ReYBa2O6 (Fm-3m); DFT (r2SCAN); incompressibility 154 GPa
hexagonal gallium telluride (P63/mmc); r2SCAN+rVV10; incompressibility 26 GPa; vs measured: GaTe (C2/m): bulk modulus = 36.1 GPa (high-pressure diffraction)
Sn2CuSb3 (Cc); r2SCAN+rVV10; incompressibility 52 GPa
Ta2V3Ge (P63/mmc); DFT (r2SCAN); incompressibility 199 GPa
CuPd5Mn2 (I4/mmm); DFT (r2SCAN); incompressibility 161 GPa
Tc2MoHf (Fm-3m); DFT (r2SCAN); incompressibility 247 GPa
Cu2MgGeSe4 (I-4); DFT (r2SCAN); incompressibility 63 GPa
PtTe5 (P2/m); DFT (r2SCAN); incompressibility 35 GPa
CoBa3N3 (P63/m); DFT (r2SCAN); incompressibility 35 GPa
Fe4VTi5 (R-3m); DFT (r2SCAN); incompressibility 174 GPa
BiO2 (bismuth dioxide) (C2/c); r2SCAN+U+rVV10; incompressibility 93 GPa
ZnLa5Te4 (I4/m); r2SCAN+rVV10; incompressibility 57 GPa
Er4O4S3 (Amm2); DFT (r2SCAN); incompressibility 109 GPa
LaSr2O3 (Immm); DFT (r2SCAN); incompressibility 106 GPa
NiMo12Si3 (Pmmm); r2SCAN+rVV10; incompressibility 271 GPa
Co8TaTi3 (R3m); DFT (r2SCAN); incompressibility 192 GPa